PET-OMAD-S (machine-learned potential) run on Pb2ZrSnO6 [Pmm2, No. 25], +1% isotropic strain within the (001) plane finished: strain energy E_s = 2.080 meV per atom, average in-plane stress (tensile positive) = 2.354 GPa
PBE+D3(BJ) run on Mo4SSe7 [P3m1, No. 156] finished: effective mass of electrons = 0.60 m_e
Stillinger-Weber (force field) run on Zn6S5Se [P3m1, No. 156], +0.75% isotropic strain within the (0001) plane finished: strain energy E_s = 0.804 meV per atom, average in-plane stress (tensile positive) = 0.853 GPa
GGA-PBEsol run on GeSi3 [P-4m2, No. 115], +2.4% isotropic strain within the (100) plane (remark: without LO-TO splitting) finished: ω_max(Γ) = 474 cm-1 [observed: Si0.75Ge0.25 (diamond-type random alloy, Fd-3m): highest zone-centre phonon 502 cm⁻¹ (film, 300 K, Raman scattering)]
PBE+rVV10L run on VWN2 [Pmm2, No. 25], uniaxial strain ε = -1.6% along [001] finished: DOS near E_F (about ±0.2 eV) = 0.474 states/eV per atom, Fermi velocity averaged over the Fermi surface = 3.956 10⁵ m/s, strain energy E_s = 4.557 meV per atom, applied uniaxial stress (σ > 0 for tension) = -9.703 GPa
vdW-DF-C09 run on LuYIn4Ga2 [Pmm2, No. 25], +2% isotropic strain within the (001) plane finished: DOS near E_F (about ±0.2 eV) = 0.410 states/eV per atom, strain energy E_s = 6.684 meV per atom, average in-plane stress (tensile positive) = 2.242 GPa
GGA-PBEsol run on Mg4Se3Te [P3m1, No. 156], uniaxial strain ε = -0.8% along [1-100] finished: ε_s = 7.6
GGA-PBEsol run on KNaNiF4 [I4mm], +1% uniaxial strain along [110] finished: volume per atom = 13.9 Å³/atom